GGA-PBE predicts that IrNiSi2 (Pmn2_1) has a volume of 13.5 Å³/atom. PBEsol+D3(BJ) gives Ga7P3Sb4 (Imm2) a volume of 24.4 Å³/atom. DFT-LDA predicts that a two-dimensional crystal of PtSSe has a calculated smallest direct gap of 1.572 eV. GGA-PBEsol gives GaN3Sc2 (P-3m1) a static permittivity of 45.8. r²SCAN gives MoTiS4 (Cmmm) an energy of formation of -0.95 eV/atom. GGA-PBEsol gives Ta2Nb4C3 (Cm) an energy of formation of -0.59 eV/atom. HSE06@PBE predicts that AuC2N2Na (R-3) (biaxially strained by -1% in the (0001) plane) has a calculated smallest direct gap of 1.928 eV. rigid-ion Morse (force field) gives sapphire (aluminum oxide) a volume of 8.3 Å³/atom. Experimentally, Al2O3 (R-3c) has a volume of 8.47 Å³/atom (diffraction). PET-MAD-S 1.6 (machine-learned potential) predicts that ordered BeCd2Se0.5Te2.5 (Pmm2) has a bulk modulus of 46 GPa. r²SCAN predicts that B2 AuZn (biaxially strained by +2% in the (001) plane) has a lowest optical phonon at the zone centre (negative if imaginary) of 127.5 cm⁻¹. PET-MAD-S 1.6 (machine-learned potential) gives ordered Sn0.875Si0.125 (Cm) (biaxially strained by +0.75% in the (001) plane) a volume of 33.7 Å³/atom. GW (G₀W₀@PBE) gives LiAsF6 (R-3) a calculated band gap of 9.97 eV. r²SCAN gives ordered Si0.5Ge0.5 (P2_1/m) (biaxially strained by +2% in the (001) plane) a mean electron mass of 0.16 m_e. DFT-LDA gives Al2Ni (I4/mmm) (biaxially strained by +1% in the (001) plane) a calculated band gap of 0.00 eV. GGA-PBE predicts that BiLi2NbO6 (R-3) (biaxially strained by -1% in the (0001) plane) has a strain normal to the (0001) plane of 0.854 %. WC predicts that Al3Cd (P-6m2) (remark: doubtful) has a density of states within about 0.2 eV of the Fermi level of 0.308 states/eV per atom and a mean Fermi velocity of 10.87 10⁵ m/s. DFT-LDA predicts that AlGaN3Sc (I4mm) has a calculated band gap of 0.73 eV. GGA-PBEsol predicts that a two-dimensional crystal of ordered W0.5Mo0.5S1.25Se0.75 (uniaxial strain of +3.6% in the sheet plane, transverse to the shortest primitive vector, no Poisson relaxation) (remark: doubtful) has an ionization energy of 5.33 eV. GGA-PBE predicts that ordered GaP0.25As0.5Sb0.25 (Pm) (biaxially strained by -3.6% in the (001) plane) has a volume of 23.2 Å³/atom. CHGNet 0.3.0 (machine-learned potential) predicts that Fe2MnNi (P4/mmm) has a volume of 10.6 Å³/atom. GGA-PBEsol gives As2In3P (Cmc2_1) a bulk modulus of 58 GPa. GFN1-xTB (tight binding) predicts that O8SiTi3 (C2/m) (biaxially strained by -0.8% in the (001) plane) has a volume of 8.8 Å³/atom. HSE gives cuprite (copper(I) oxide) (+1.5% [110] uniaxial strain) a calculated smallest direct gap of 2.049 eV. In experiments on unstrained Cu2O (Pn-3m), the band gap is 2.1 eV (direct). r²SCAN predicts that cubic Cs3AlF6 (Fm-3m) (+1% uniaxial strain along [110]) (remark: doubtful: differences from other cells or methods may come from unequal k-meshes, smearings or other settings) has a static permittivity of 9.5. LAK predicts that Si8TaTi7 (Pmmm) has a density of states within about 0.4 eV of the Fermi level of 0.536 states/eV per atom. GGA-PBEsol gives CuF4Ga (Cmmm) (P = 1 GPa) a volume of 12.3 Å³/atom. GGA-PBEsol predicts that C2N2NbW3 (Pmm2) (biaxially strained by +2% in the (001) plane) has a density of states within about 0.2 eV of the Fermi level of 0.242 states/eV per atom, an energy relative to the unstrained cell of 21.64 meV/atom and a mean in-plane stress, positive in tension of 16.36 GPa. GGA-PBEsol gives a two-dimensional crystal of As2CdS6Sn (constrained to the CdP2SnS6 lattice) an ionization energy of 5.57 eV. SevenNet-0 (machine-learned potential) predicts that Fe4HfLaSi4 (C2/m) has a volume of 14.7 Å³/atom. GGA-PBE predicts that Er4CoAs (P4/mcc) has an energy of formation of -0.51 eV/atom. r²SCAN gives Bi2Ga2InSb (P3m1) (biaxially strained by +0.75% in the (0001) plane) a calculated band gap of 0.00 eV. GGA-PBEsol gives C2TaW (C2/m) (shear strain of +4.5% between the [001] and [010] directions) a density of states within about 0.4 eV of the Fermi level of 0.387 states/eV per atom, an energy relative to the unstrained cell of 8.403 meV/atom and a shear stress of 6.080 GPa.